When MgP2TiTe6 (space group C2) is calculated with r²SCAN+D3(BJ) (remark: not the ground state), the net magnetization is 0.11 μ_B/atom.

We ran PBE on MnFe2Co3 (space group P4/mmm, tetragonal) and found that its formation energy from the elements is 0.06 eV atom⁻¹.

We ran PBEsol on Fe3Co (space group P4/mmm, tetragonal) and found that its average DOS within approximately ±0.2 eV of the Fermi level is 0.605 states/eV per atom, its average vF is 3.578 10⁵ m/s, its spin polarisation of the electronic states near the Fermi level is 4.65 % and its largest local spin magnetic moment μ_spin is 2.520 Bohr magnetons.

We ran PBE+D3(BJ) on WMoP2I2 (space group P-6m2, hexagonal) and found that its average volume per atom is 19.4 Å^3/atom.

When hexagonal close-packed Li (+1% uniaxial strain parallel to [11-20]) is calculated with r²SCAN+rVV10, the average volume per atom is 21.0 Å^3/atom. In experiments on unstrained Li (P63/mmc), the volume is 21.34 Å³/atom (78 K, diffraction).

We ran r2SCAN on RbBr (space group F-43m, cubic) (remark: doubtful: it includes the strain energy of another functional's geometry) and found that its E − E_rocksalt is 138.7 meV per atom.

We ran rSCAN on MoSi2C3 (space group Imm2, orthorhombic) and found that its average DOS within approximately ±0.2 eV of the Fermi level is 0.395 states/eV per atom.

We ran PBE on ordered Ge0.8125Si0.1875 (space group Cm, monoclinic) and found that its formation energy from the elements is 0.02 eV atom⁻¹.

We ran PBEsol on In2Ga2AlAs5 (space group R3m, rhombohedral) (strained +1.2% in shear between [11-20] and [1-100]) and found that its strain energy is 0.390 meV per atom and its shear stress component is 0.428 GPa.

We ran PET-MAD-S 1.6 (machine-learned potential) on TaTiSi2 (space group Cmmm) (remark: without LO-TO splitting) and found that its highest-frequency Γ mode without LO–TO splitting is 389 cm⁻¹.

We ran PBE on HfSn3O8 (space group Pmm2, orthorhombic) and found that its average volume per atom is 11.8 Å^3/atom.

When Mo3Cr2B (space group P4132) is calculated with PBE, the largest local spin magnetic moment μ_spin is 0.000 Bohr magnetons.

We ran PBE on LaTaO4 (space group Pmn21) and found that its formation energy from the elements is -3.09 eV atom⁻¹.

We ran SevenNet-0 (machine-learned potential) on Zr3GeO8 (space group Pmmm, orthorhombic) and found that its polycrystalline shear modulus in the Voigt-Reuss-Hill approximation is 79.57 GPa, its polycrystalline Young's modulus (Hill) is 209.8 GPa, its Poisson's ratio (Hill) is 0.319, its polycrystalline longitudinal sound velocity is 7.546 km/s, its vt (polycrystal) is 3.894 km/s and its elastic Debye temperature θD is 559.2 K.

When CoNiB (space group Ima2, orthorhombic) ((001) biaxial strain, ε = -1.5%) is calculated with PBE, the average volume per atom is 8.6 Å^3/atom.

We ran SCAN on SbBN2 (space group P-6m2, hexagonal) and found that its average DOS within approximately ±0.2 eV of the Fermi level is 0.382 states/eV per atom.

When an ultrathin sheet of BiSbSeTe2 is calculated with GLLB-SC (remark: doubtful), the hole effective mass (harmonic mean over directions) is 0.294 m_e.

We ran r²SCAN+rVV10 on YN (space group P63/mmc, hexagonal) (starting from the P63/mmc structure) and found that its calculated minimum direct band gap is 1.350 eV. As measured, YN (Fm-3m) has a smallest direct gap of 1.45 eV (powder, optical absorption edge).

We ran PBE+D3(BJ) on MoNbS2Se2 (space group P-6m2, hexagonal) and found that its mass density is 5.958 g/cm^3, its average nearest-neighbor distance is 2.498 Å, its lattice parameter a is 3.275 Å, its unit cell dimension c is 12.33 Å and its average distance from the Nb site to its 6 nearest neighbors is 2.566 Å.

We ran GFN1-xTB (tight binding) on Ge2Si (space group C2/m) (-0.5% biaxial strain in the (001) plane) and found that its lowest zone-centre optic mode frequency (negative when imaginary) is 69.72 cm⁻¹.

When Cd2Al3GaS8 (space group C2) is calculated with r2SCAN, the electron band mass is 0.27 m_e.

When Co4HfZrSi4 (space group C2/m, monoclinic) (strained +1.8% in shear between [001] and [010]) is calculated with PBE, the average DOS within approximately ±0.2 eV of the Fermi level is 0.535 states/eV per atom, the strain energy is 1.805 meV per atom and the shear stress component is 2.384 GPa.

We ran LDA on SnCdSSe (space group R3m, rhombohedral) (at the lattice parameters of SnGeSSe) (remark: without LO-TO splitting) and found that its highest-frequency Γ mode without LO–TO splitting is 195 cm⁻¹.

When In6GaAs7 (space group R3m) is calculated with PBE, the formation energy from the elements is -0.24 eV atom⁻¹.